Calculated properties

crystal; symmetry; functional; volume [Å³/atom]; expt.
tetragonal BaPr₂ZnS₅; I4/mcm; r²SCAN; 24; volume = 23.47 Å³/atom (diffraction)